WC run on PbGeAs₂ (Fdd2) finished: electronic DOS in a window of about ±0.2 eV centered on the Fermi energy = 0.373 states/eV per atom
r2SCAN+rVV10 run on RuPtCu₂Al₂ (Fmm2), using the RuCoCu₂Al₂ cell parameters finished: electronic DOS in a window of about ±0.2 eV centered on the Fermi energy = 0.698 states/eV per atom
DFT (PBEsol) run on Ru₂PtAgAl₆ (Amm2) finished: atomic volume = 14 Å3/atom
DFT (PBEsol) run on CuV₃O₈ (C2/m), +0.5% isotropic strain within the (010) plane finished: electronic DOS in a window of about ±0.4 eV centered on the Fermi energy = 0.355 states/eV per atom, largest atomic spin magnetic moment = 0.166 μ_B, mean in-plane stress (negative in compression) = 0.377 GPa
DFT (PBEsol) run on Ni₂In (Pnma) finished: atomic volume = 13 Å3/atom [observed: Ni2In (P63/mmc): volume = 13.56 Å³/atom (diffraction)]
LDA (VWN) run on InAl5N6 (P3m1) finished: theoretical minimum direct band gap = 1.505 eV
hybrid DFT (HSE06) run on Mg4NiRhPd2Sb4 (I222) (remark: doubtful: it includes the strain energy of another functional's geometry) finished: heat of formation = -0.6 eV per atom
DFT (r2SCAN) run on LaHfPO₆ (P312) finished: heat of formation = -3.2 eV per atom
optPBE-vdW run on AuNiS₂ (P2/c) (remark: doubtful: it includes the strain energy of another functional's geometry) finished: ΔE (vs. C2/c phase) = 17.40 meV/atom
rev-vdW-DF2 run on Mn2IrNi3Ga2 (P-4m2) finished: electronic DOS in a window of about ±0.2 eV centered on the Fermi energy = 0.547 states/eV per atom, DOS spin polarization near EF = -12.73 %, largest atomic spin magnetic moment = 3.289 μ_B
DFT (LDA) run on D022 VPt₃ finished: net spin moment = 0.0 μB per atom [observed: saturation moment per atom = 0.025 μB (4.2 K, high-field magnetization to 150 kOe)]
SevenNet-l3i5 (machine-learned potential) run on BaSrRhH₅ (Imm2) finished: heat of formation = -0.5 eV per atom